Computed values

[DFT-PBEsol] FePd3 (R-3m): volume = 14.0 Å³ per atom
[r2SCAN+SOC] orthorhombic TaVGa2 (Amm2, No. 38), biaxial ε_∥ = +0.8%, (001) plane: volume = 15.4 Å³ per atom
[DFT (LDA)] monoclinic BaSnAs (P21/m, No. 11): volume = 30.8 Å³ per atom
[PET-MAD-S 1.6 (machine-learned potential)] tetragonal PbSe2 (lead diselenide) (I4/mcm, No. 140): volume = 27.4 Å³ per atom
[DFT (r2SCAN)] tetragonal ordered Rh5Zn0.5Cd0.5 (I4/mmm, No. 139): volume = 14.1 Å³ per atom
[DFT (r2SCAN)] C15 NbCr2 (Fd-3m, No. 227), +0.8% axial strain in the [001] direction: volume = 13.8 Å³ per atom [lab value: unstrained NbCr2 (Fd-3m): volume 14.13 Å³/atom (diffraction)]
[r2SCAN+SOC] tetragonal Na2KPS4 (I-42m, No. 121): volume = 25.0 Å³ per atom
[MACE-MPA-0 (machine-learned potential)] Ti3Ir2NiAl3 (P-62m), +4.5% biaxial strain in the (0001) plane: volume = 15.6 Å³ per atom
[HSE06+D3(BJ)] monoclinic Bi2Se2BrCl (Pm, No. 6): volume = 29.4 Å³ per atom
[DFT (r2SCAN)] KSrBi (P4/nmm): volume = 46.1 Å³ per atom
[N12] hexagonal Ni2B (dinickel boride) (P-62m, No. 189): volume = 8.7 Å³ per atom [lab value: Ni2B (I4/mcm): volume 8.82 Å³/atom (diffraction)]
[DFT (r2SCAN)] monoclinic ScInGa2N4 (C2/m, No. 12): volume = 10.7 Å³ per atom
[hybrid DFT (HSE06)] monoclinic Hf2ZrN (C2, No. 5): volume = 17.7 Å³ per atom
[BEEF-vdW] rock-salt CrN (Fm-3m): volume = 9.1 Å³ per atom [lab value: volume 8.92 Å³/atom (diffraction)]
[r2SCAN+SOC] tetragonal LaAu4 (I4/mmm, No. 139): volume = 21.5 Å³ per atom
[hybrid DFT (HSE06)] Cu4SnSb (P4/mmm): volume = 16.3 Å³ per atom
[MS0] monoclinic TaW2Mo (C2/m, No. 12): volume = 16.0 Å³ per atom
[DFT-PBEsol] triclinic ZnIn3PSe4 (P1, No. 1): volume = 26.4 Å³ per atom
[DFT-PBEsol] trigonal MgHg5Se4Te2 (P3m1, No. 156), biaxial ε_∥ = +2%, (0001) plane: volume = 31.0 Å³ per atom
[hybrid DFT (HSE06)] orthorhombic osmium diboride (Pmmn, No. 59): volume = 9.0 Å³ per atom [lab value: volume 9.14 Å³/atom (diffraction)]
[r2SCAN+D3(BJ)+SOC] Cu2HfAs2 (P-3m1): volume = 16.6 Å³ per atom
[hybrid DFT (HSE06)] Mg2Sb2O7 (C2/m): volume = 13.7 Å³ per atom
[hybrid DFT (HSE06)] orthorhombic Ga4PAsSb2 (Amm2, No. 38): volume = 25.1 Å³ per atom
[DFT (r2SCAN)] tetragonal Ba4Si3O10 (I4/mmm, No. 139): volume = 12.1 Å³ per atom